We ran the Hubbard-I limit (on PBEsol, with multiplets scaled as the lanthanides' are) on uranium nitride (R-3m, No. 166) and found that its valence of the f ion in the Hubbard-I limit is 4 and its VB → f electron transfer energy in the Hubbard-I limit is 0.5 eV. When CaBe2Ge2-type UCo<sub>2</sub>P<sub>2</sub> is calculated with the Hubbard-I limit (on PBEsol, with multiplets scaled as the lanthanides' are), the valence of the f ion in the Hubbard-I limit is 4 and the VB → f electron transfer energy in the Hubbard-I limit is 0.6 eV. When Na2DyScSe4 (R-3m) is calculated with the Hubbard-I limit (on PBEsol, with multiplets scaled to measurement), the valence of the f ion in the Hubbard-I limit is 3 and the VB → f electron transfer energy in the Hubbard-I limit is 3.5 eV. We ran the Hubbard-I limit (on PBEsol, with multiplets scaled to measurement) on cesium europium chloride (Pm-3m, No. 221) and found that its valence of the f ion in the Hubbard-I limit is 2. We ran the Hubbard-I limit (on PBEsol, with multiplets scaled to measurement) on CeB6 (Pm-3m) and found that its valence of the f ion in the Hubbard-I limit is 3 and its VB → f electron transfer energy in the Hubbard-I limit is 3.3 eV. When Cs<sub>2</sub>NaEuBr<sub>6</sub> (Fm-3m, No. 225) is calculated with the Hubbard-I limit (on PBEsol, with multiplets scaled to measurement), the valence of the f ion in the Hubbard-I limit is 3 and the VB → f electron transfer energy in the Hubbard-I limit is 1.6 eV. We ran the Hubbard-I limit (on PBEsol, with multiplets scaled as the lanthanides' are) on U3Cu4Ge4 (Immm) and found that its valence of the f ion in the Hubbard-I limit is 4 and its VB → f electron transfer energy in the Hubbard-I limit is 0.2 eV. We ran the Hubbard-I limit (on PBEsol, with multiplets scaled to measurement) on CeRhCu (Pnma) and found that its valence of the f ion in the Hubbard-I limit is 3 and its VB → f electron transfer energy in the Hubbard-I limit is 4.4 eV. When PbFCl-type europium oxychloride (P4/nmm, No. 129) is calculated with the Hubbard-I limit (on PBEsol, with multiplets scaled to measurement), the valence of the f ion in the Hubbard-I limit is 3 and the VB → f electron transfer energy in the Hubbard-I limit is 3.1 eV. We ran the Hubbard-I limit (on PBEsol, with multiplets scaled to measurement) on europium fluorochloride (P4/nmm, No. 129) and found that its valence of the f ion in the Hubbard-I limit is 2. We ran the Hubbard-I limit (on PBEsol, with multiplets scaled to measurement) on GdMgAg<sub>2</sub> (Fm-3m, No. 225) and found that its valence of the f ion in the Hubbard-I limit is 3 and its VB → f electron transfer energy in the Hubbard-I limit is 4.3 eV. When YbNi<sub>4</sub>Au (F-43m, No. 216) is calculated with the Hubbard-I limit (on PBEsol, with multiplets scaled to measurement), the valence of the f ion in the Hubbard-I limit is 3 and the VB → f electron transfer energy in the Hubbard-I limit is 1.4 eV.